AlAs by LDA → theoretical band gap Eg 1.41 eV; vs experiment: band gap = 2.16 eV
wurtzite MgSe [P63mc], (11-20) surface, 4.2 Å film by PBE+D3(BJ) → theoretical band gap Eg 3.16 eV; vs experiment: bulk MgSe (zinc blende, F-43m): band gap = 4.05 eV (300 K)
Co2Ir2C [P4/mmm] by r2SCAN → theoretical band gap Eg 0.00 eV
TaW3Si8 [Cmmm] by LDA → theoretical band gap Eg 0.00 eV
CrPS4 [C2/m], nanosheet, N = 2 layers by r2SCAN → theoretical band gap Eg 1.20 eV; vs experiment: bulk CrPS4 (C2/m): optical gap = 1.4 eV (optical absorption edge)
ordered GaTe0.25Se0.75 [Cm], nanosheet, N = 2 layers by PBE+D3 → theoretical band gap Eg 1.31 eV
2-MnP4 (010), 16.3 Å thick layer by PBE (remark: doubtful) → theoretical band gap Eg 0.00 eV; vs experiment: bulk MnP4 (monoclinic 8-layer (8L), C2/c): band gap = 0.28 eV (single crystal, thermal gap, twice the resistivity activation energy, resistivity vs temperature)
InSbSe3 [R3m], nanosheet, N = 2 layers by PBEsol+D3(BJ) → theoretical band gap Eg 0.36 eV; vs experiment: bulk InSbSe3 (α, orthorhombic): band gap = 1.1 eV
Al3BAs4 (11-20) [R3m], 5.8 Å thick layer by LDA (remark: doubtful: the gap is so narrow that the bands may be crossed or inverted) → theoretical band gap Eg 0.02 eV
ordered In0.5Al0.5S, nanosheet by HSE06 → theoretical band gap Eg 2.76 eV
BiSbTe3 [P2/m], sheet, 3 layers by HSE06 → theoretical band gap Eg 0.58 eV
ordered Sn0.5Ge0.5 (0001) [R-3m], H-terminated 21.5 Å slab by PBE (remark: doubtful: the gap is so narrow that the bands may be crossed or inverted) → theoretical band gap Eg 0.02 eV
Mg3CdZn4Se8 [P3m1] by HSE06@PBE → theoretical band gap Eg 2.26 eV
delta-TiH2 (110), 10.8 Å thick layer by WC → theoretical band gap Eg 0.00 eV; vs experiment: bulk TiH2 (Fm-3m): band gap = 0 eV (metallic, no gap)
BaS2 (100) [Cmmm], 8.6 Å thick layer by HSE06@PBE → theoretical band gap Eg 1.93 eV; vs experiment: BaS2 (C2/c): band gap = 2.72 eV (nanostructure, diffuse reflectance)
ordered CdS0.5Se0.5 [P3m1] by PBE → theoretical band gap Eg 0.68 eV
FeSb2, (010) surface slab, approx. thickness 13 Å, Sn instead of the outermost Sb by PBEsol (remark: doubtful) → theoretical band gap Eg 0.00 eV
LaAuO2 [R-3m] by PBEsol+D3 → theoretical band gap Eg 2.66 eV
GaAl2P3 (100) [I-4m2], 3.9 Å thick layer by LDA → theoretical band gap Eg 2.12 eV
CaZnF4 [Cmmm] by PBEsol → theoretical band gap Eg 4.92 eV
spinel CdIn2O4 [Fd-3m] by r2SCAN → theoretical band gap Eg 1.38 eV
claudetite (As2O3) [P2_1/c] by r2SCAN+rVV10 → theoretical band gap Eg 4.16 eV; vs experiment: band gap = 4.0 eV (monoclinic)
NiAs-type NiBi by PBE → theoretical band gap Eg 0.00 eV; vs experiment: band gap = 0 eV (B8_1, a metal, no gap)
beta-SiC by PBEsol → theoretical band gap Eg 1.25 eV; vs experiment: band gap = 2.3 eV